Calculated properties

* SnZr₂Ba₃O₉ (space group Cmmm): rigid-ion Morse (force field) V/N 14.5 Å³ per atom
* WC-type VN: PBEsol theoretical energy gap 0.00 eV; vs measured: VN (NaCl type, Fm-3m): band gap 0 eV (a metal, no gap)
* (110) ordered PbS₀.₅Se₀.₅ surface (space group P4/mmm), 12.0 Å film: r2SCAN surface energy per unit area 0.19 J m-2
* PtCo (space group R-3m): MEAM (force field) V/N 13.6 Å³ per atom; vs measured: PtCo (P4/mmm): volume 13.34 Å³/atom (diffraction)
* Ba2ZrSnO6 (space group P4/mmm), In substituting for Sn, 1 in 4: PBE theoretical width of the largest electronic gap close to E_F 2.473 eV, theoretical E_LUMO − E_HOMO 0.000 eV; vs measured: undoped BaZr0.5Sn0.5O3 (alloy, Pm-3m): band gap 4.2 eV (UV-vis diffuse reflectance at room temperature)
* wurtzite CdS (space group P63mc), (11-20) surface, 8.2 Å film: PBE electron affinity 4.20 eV; vs measured: CdS (P63mc): electron affinity 4.5 eV
* (110) ordered Ta₀.₅Nb₀.₅ surface (space group Pm-3m), 7.0 Å film: RPBE (remark: doubtful: it includes the strain energy of another functional's geometry) surface energy per unit area 2.04 J m-2
* (11-20) Ge₂SbAuTe₅ surface (space group P3m1), 6.5 Å film: PBE surface energy per unit area 0.23 J m-2
* Al₃MoTi₄ (space group Cm), Nb-on-Ti substitution (next to 6 Al and 8 Ti), under -3% of biaxial strain in the (100) plane (on the ordered crystal's own axes), 25% Nb: PBEsol unit cell dimension a 10.38 Å, lattice constant b 8.850 Å, lattice parameter c 2.724 Å, mean dopant–neighbour distance over the 14 closest atoms 2.922 Å, relative change in mean atomic volume 0.375 %
* (11-20) Al₂InN₃ surface (space group P3m1), 6.5 Å film: PBE+D3 (remark: doubtful: it includes the strain energy of another functional's geometry) surface energy per unit area 1.90 J m-2
* 1T-HfS₂, two-dimensional crystal, 3 layers: r2SCAN+D3(BJ) average nearest-neighbour interatomic distance 2.535 Å, thickness d from the bottommost to the topmost atom 14.63 Å, mean interlayer spacing ⟨d⟩ 5.881 Å
* (11-20) ordered GaP₀.₂₅As₀.₇₅ surface (space group R3m), 6.0 Å film: PBE surface energy per unit area 0.63 J m-2